Simulation summary

Ni2PtSn4 (R-3m); r2SCAN meta-GGA; bulk modulus 116 GPa
orthorhombic Pd8La2B (Amm2); r2SCAN meta-GGA; computed band gap 0.00 eV
monoclinic Y2AgKBr8 (P2/m); r²SCAN+rVV10 shifted to the HSE06 gap; refractive index at 589 nm (at 39° from a) 1.85; refractive index at 589 nm (along b) 1.90; refractive index at 589 nm (at 42° from c) 1.96
monoclinic Rh2MnK2S6 (C2/m); r2SCAN meta-GGA; formation energy -0.94 eV per atom
triclinic AsS5Cl (P1); r²SCAN+rVV10; mean Bader basin volume (As) 22.4 Å³; mean Bader basin volume (S) 25.7 Å³; mean Bader basin volume (Cl) 30.4 Å³
monoclinic UInCsTe3 (P2_1/m); r²SCAN+rVV10; mean Bader charge (Cs) 0.77 e; mean Bader charge (In) 0.43 e; mean Bader charge (U) 1.73 e; mean Bader charge (Te) -0.98 e
monoclinic WCs2BrF6 (C2/m); r²SCAN+U; electrons per atom (filled shells, F 2p) 5.5; band centre from the valence band top (filled shells, F 2p) -5.14 eV
monoclinic C2H7N (P2_1/c); r²SCAN+rVV10 (remark: elastically unstable); density 1.05 g/cm³
tetragonal Ga2PdRh4Sc (P4/mmm); r2SCAN meta-GGA; computed band gap 0.00 eV
SrMnCl5 (C2/c); r²SCAN+U+rVV10; quadrupole coupling size (Mn) 7.97 MHz; highest NQR line (Mn) 2.22 MHz
CsSbPoO6 (Imma); r2SCAN meta-GGA; computed least direct gap with spin-orbit coupling 0.53 eV
AlSbI6 (C2/m); r²SCAN+rVV10; volume 42.2 Å³ per atom [measured: volume 43.04 Å³/atom (diffraction)]
monoclinic C5H5Cl2Ru (C2/c); r²SCAN+rVV10; distance to the next valence band 0.00 eV
rhombohedral Pu3PdCs2O12 (R-3); r²SCAN+U; electrons per atom (filled shells, Cs 5p) 5.9; band centre from the valence band top (filled shells, Cs 5p) -7.18 eV; electrons per atom (filled shells, Pd 4d) 7.8; band centre from the valence band top (filled shells, Pd 4d) -3.71 eV; electrons per atom (filled shells, Pu 6d) 1.6; band centre from the valence band top (filled shells, Pu 6d) -3.74 eV
tetragonal CrWNb2 (P4/mmm); r2SCAN meta-GGA; volume 16.0 Å³ per atom
cubic Ag6MgCa12 (Im-3); r2SCAN meta-GGA; mean Bader basin volume (Ca) 20.1 Å³; mean Bader basin volume (Mg) 87.3 Å³; mean Bader basin volume (Ag) 45.9 Å³